When HfZr$_2$N (Cmmm, #65) is calculated with SevenNet-l3i5 (machine-learned potential), the volume is 18.3 Å³ per atom. We ran PET-OMat-S (machine-learned potential) on InGa5AsSb5 (P3m1) and found that its volume is 29.9 Å³ per atom. We ran r²SCAN on NpCuPO (P4/nmm, #129) (+0.8% uniaxial strain parallel to [001]) and found that its density of states within about 0.2 eV of the Fermi level is 0.436 states/eV per atom, its spin polarisation near the Fermi level is 89.31 % and its largest spin moment on one atom is 3.161 μB. We ran PET-OMat-S (machine-learned potential) on BaCuTiH$_6$ (F-43m, #216) (-0.5% uniaxial strain parallel to [111]) and found that its energy relative to the unstrained cell is 0.064 meV/atom and its uniaxial stress, positive in tension is -0.371 GPa. We ran SevenNet-0 (machine-learned potential) on YRuPO (P4/nmm, #129) (+1% (001) biaxial strain) and found that its energy relative to the unstrained cell is 2.912 meV/atom and its mean in-plane stress, positive in tension is 2.945 GPa. When body-centered cubic tantalum is calculated with BEEF-vdW, the volume is 18.4 Å³ per atom. In experiments on it, the volume is 18.01 Å³/atom (diffraction). We ran MACE-MPA-0 (machine-learned potential) on Sc2VAsO8 (I-4) (+2% uniaxial strain along [001]) and found that its volume is 10.9 Å³ per atom. We ran HSEsol on FeNi$_2$Ga (P4/mmm, #123) (pressure: 5 GPa) and found that its density of states within about 0.2 eV of the Fermi level is 0.231 states/eV per atom, its spin polarisation near the Fermi level is 8.70 % and its largest spin moment on one atom is 3.174 μB. When BaPbSn$_2$O$_6$ (Amm2, #38) is calculated with PET-OMat-S (machine-learned potential), the volume is 14.6 Å³ per atom. When Cr3Fe5 (Cmmm) is calculated with MEAM (force field) (remark: without LO-TO splitting), the highest zone-center phonon is 234 cm⁻¹. We ran PBEsol+SOC on CoC4N2H4Br2 (Cmmm) and found that its magnetic moment is 0.22 μB per atom. When copper indium telluride (Pmn2$_1$, #31) ((001) in-plane biaxial strain of +3%, no out-of-plane cell relaxation) is calculated with r2SCAN+D4, the calculated band gap is 0.00 eV. Measurements on unstrained CuInTe2 (I-42d) find a band gap of 1.0 eV. When InGa$_3$P$_4$ (P3m1, #156) is calculated with HSE, the calculated band gap is 1.74 eV. When UCu$_2$P$_2$ (P-3m1, #164) is calculated with TM, the density of states within about 0.2 eV of the Fermi level is 0.518 states/eV per atom, the spin polarisation near the Fermi level is 99.17 % and the largest spin moment on one atom is 1.970 μB. Experiment gives it an ordered moment of 2 μB (for U). When Ti2Cu3Ru (Cmmm) is calculated with optB88-vdW (remark: doubtful: it includes the strain energy of another functional's geometry), the formation energy is -0.15 eV per atom. We ran SevenNet-l3i5 (machine-learned potential) on IrAu$_7$ (Fm-3m, #225) and found that its shear modulus (Hill average) is 19.70 GPa, its Young's modulus (Hill average) is 56.85 GPa, its elastic constant C11 is 188.6 GPa, its elastic constant C12 is 155.5 GPa, its elastic constant C44 is 22.17 GPa and its Poisson's ratio (Hill average) is 0.443. When MgCeNi$_2$P$_2$ (P-3m1, #164) is calculated with GGA-PBEsol, the formation energy is -0.95 eV per atom. When Sr2BiSbO6 (R-3) (at 4 GPa) is calculated with N12-SX, the calculated band gap is 3.59 eV. We ran GGA-PBEsol on coesite (SiO2) (C2/c) (+1.6% biaxial strain in the (010) plane) and found that its hole mass (harmonic mean over directions) is 4.178 m_e, its energy relative to the unstrained cell is 3.750 meV/atom and its mean in-plane stress, positive in tension is 3.576 GPa. We ran GAM on Ba$_2$CuNi$_3$P$_8$ (P-4m2, #115) (-1.2% uniaxial strain parallel to [110]) and found that its density of states within about 0.4 eV of the Fermi level is 0.323 states/eV per atom, its energy relative to the unstrained cell is 0.973 meV/atom and its uniaxial stress, positive in tension is -1.315 GPa. When BaNa$_2$GeSSe$_3$ (Cm, #8) is calculated with SevenNet-0 (machine-learned potential), the volume is 28.0 Å³ per atom. When TiPdAu (I4mm) is calculated with SevenNet-l3i5 (machine-learned potential), the formation energy is -0.58 eV per atom. We ran rSCAN on Zr4NiGaN2 (P-6m2) (on the lattice of Ti4NiGaN2) and found that its density of states within about 0.2 eV of the Fermi level is 0.554 states/eV per atom. When Mg2GaN (R-3m) is calculated with BEEF-vdW, the calculated band gap is 0.00 eV. We ran r2SCAN+SOC on W3TiC2Ge2 (P3m1) and found that its calculated band gap is 0.00 eV. We ran EAM (force field) on MgTi$_3$Fe$_8$ (R3m, #160) and found that its volume is 13.7 Å³ per atom. We ran SCAN+rVV10 on hafnium pentatelluride (Cmcm, #63) (uniaxial strain ∥ [100]: -4.5%, transverse dimensions constant) (remark: doubtful) and found that its energy relative to the unstrained cell is 18.02 meV/atom. We ran LDA on LuYTl$_6$ (P4/mmm, #123) and found that its density of states within about 0.2 eV of the Fermi level is 0.486 states/eV per atom. When TiPt$_2$Al (P4/mmm, #123) is calculated with RPA@PBEsol (remark: doubtful: it includes the strain energy of another functional's geometry), the formation energy is -0.99 eV per atom. When NiIr$_2$Si$_2$ (P-3m1, #164) is calculated with PET-OMat-S (machine-learned potential), the formation energy is -0.57 eV per atom. When NaBa$_2$O$_6$Br (Fm-3m, #225) is calculated with rSCAN, the electron effective mass is 0.52 electron masses. When Rh$_2$CoPtAl$_4$ (R-3m, #166) (-1% (0001) biaxial strain) is calculated with HISS, the calculated band gap is 0.00 eV.